Computed values

Mg₃CaSi₄O₁₂ (space group C2, No. 5) / HSE06 / calculated direct band gap: 6.70 eV / crystal density: 3.17 g/cc / energy relative to competing phases: 16 meV/atom
SnMgAsP (space group Cc, No. 9) / r2SCANh / calculated direct band gap: 1.84 eV / calculated band gap including spin-orbit coupling: 1.80 eV / crystal density: 3.96 g/cc / energy relative to competing phases: 2 meV/atom
Tl₃AsSe₄ (space group Pnma, No. 62) / HSEsol / calculated direct band gap: 1.39 eV / calculated band gap including spin-orbit coupling: 1.23 eV / crystal density: 7.08 g/cc / energy relative to competing phases: -12 meV/atom
In₅CuS₈ (space group F4̄3m, No. 216) / HSE06 / calculated direct band gap: 1.17 eV / calculated band gap including spin-orbit coupling: 1.08 eV; vs measured: In5CuS8 (alloy, Fd-3m): smallest direct gap 1.62 eV (300 K, photoresponse edge of a surface barrier), band gap 1.35 eV (0 K, intrinsic resistivity and Hall effect)
Na2CdSiO4 (space group I-42m) / r2SCAN / calculated direct band gap: 3.32 eV
double perovskite NbScBa₂O₆ / HSE06 / calculated direct band gap: 4.23 eV
HfCa₆O₈ (space group Fm3̄m, No. 225) / HSE06 / calculated direct band gap: 5.85 eV / calculated band gap including spin-orbit coupling: 5.80 eV
HoCe₆O₁₂ (space group R3̄, No. 148) / HSE06 (remark: 4f levels left out) / calculated direct band gap: 0.18 eV
ScY₃O₆ (space group Ia3̄, No. 206) / HSE06 / calculated direct band gap: 5.37 eV
olivine-type beryllium aluminum oxide / r2SCANh / calculated direct band gap: 8.37 eV / crystal density: 3.74 g/cc / energy relative to competing phases: -17 meV/atom; vs measured: band gap 9.0 eV (chrysoberyl, single crystal), density 3.73 g/cm³ (chrysoberyl, from specific gravity)
hydrazine bisborane (space group Pc, No. 7) / HSE06 / calculated direct band gap: 7.54 eV
LiGe₂N₃ (space group Cmc2₁, No. 36) / HSE06 / calculated direct band gap: 4.43 eV / calculated band gap including spin-orbit coupling: 4.43 eV / crystal density: 4.87 g/cc / energy relative to competing phases: -114 meV/atom; vs measured: band gap 4.16 eV, optical gap 3.9 eV (at room temperature, by diffuse reflectance, on a powder)
K3AsSe3 (space group P213) / HSE06 / calculated direct band gap: 3.00 eV
InNa₃O₃ (space group P1̄, No. 2) / HSE06 / calculated direct band gap: 3.05 eV
Zn₂AgBO₄ (space group Pmn2₁, No. 31), spin-restricted / r2SCANh / calculated direct band gap: 2.83 eV / crystal density: 6.24 g/cc
sodium cyanamide (space group C2/m, No. 12) / HSE06 / calculated direct band gap: 4.72 eV
W₃Se₅S (space group C2/m, No. 12) / HSE06 / calculated direct band gap: 1.72 eV
MoLu₂O₆ (space group C2/c, No. 15) / HSE06 / calculated direct band gap: 3.46 eV / calculated band gap including spin-orbit coupling: 3.44 eV / crystal density: 8.14 g/cc / energy relative to competing phases: 19 meV/atom
GdSbTe3 (space group Pnma) / HSE06 / calculated direct band gap: 1.03 eV / calculated band gap including spin-orbit coupling: 0.90 eV
LaCN₂Cl (space group P2₁/m, No. 11) / HSE06 / calculated direct band gap: 5.08 eV / calculated band gap including spin-orbit coupling: 4.68 eV / crystal density: 4.44 g/cc / energy relative to competing phases: -30 meV/atom
Zn2Al2S5 (space group P21) / HSE06 / calculated direct band gap: 4.30 eV
Cu2MgSiTe3Se (space group Cm) / HSE06 / calculated direct band gap: 1.64 eV / calculated band gap including spin-orbit coupling: 1.43 eV
chalcopyrite-ordered GaSb₀.₅As₀.₅ / HSE06+D3 / calculated direct band gap: 1.28 eV / calculated band gap including spin-orbit coupling: 1.11 eV / crystal density: 5.65 g/cc / energy relative to competing phases: 17 meV/atom; vs measured: GaSb0.5As0.5 (alloy, F-43m): band gap 0.81 eV
ordered Ba₀.₄Sr₀.₄Ca₀.₂TiO₃ (space group Pm, No. 6) / HSE06 / calculated direct band gap: 3.91 eV / calculated band gap including spin-orbit coupling: 3.48 eV / crystal density: 5.26 g/cc / energy relative to competing phases: 15 meV/atom
CuMg2InSe4 (space group Cm) / r2SCANh / calculated direct band gap: 0.89 eV / crystal density: 4.44 g/cc / energy relative to competing phases: 32 meV/atom
tetragonal magnesium orthotitanate / HSE06 / calculated direct band gap: 5.23 eV
TiLaSbO₆ (space group P312, No. 149) / HSE06 / calculated direct band gap: 4.88 eV / calculated band gap including spin-orbit coupling: 4.74 eV / crystal density: 5.51 g/cc / energy relative to competing phases: -13 meV/atom
TiCaTeO₆ (space group P312, No. 149) / HSE06 / calculated direct band gap: 4.59 eV
CdHg₂Te₂S (space group Cmc2₁, No. 36) / HSE06+D3 / calculated direct band gap: 0.75 eV / calculated band gap including spin-orbit coupling: 0.56 eV / crystal density: 7.33 g/cc / energy relative to competing phases: 54 meV/atom
silicon monoselenide (space group P2₁/c, No. 14) / HSE06 / calculated direct band gap: 1.00 eV / calculated band gap including spin-orbit coupling: 0.99 eV
Na₂AsTe₂ (space group P2₁2₁2₁, No. 19) / HSE06 / calculated direct band gap: 1.76 eV / calculated band gap including spin-orbit coupling: 1.62 eV
HfScNaO₄ (space group Pmc2₁, No. 26) / HSE06 / calculated direct band gap: 5.83 eV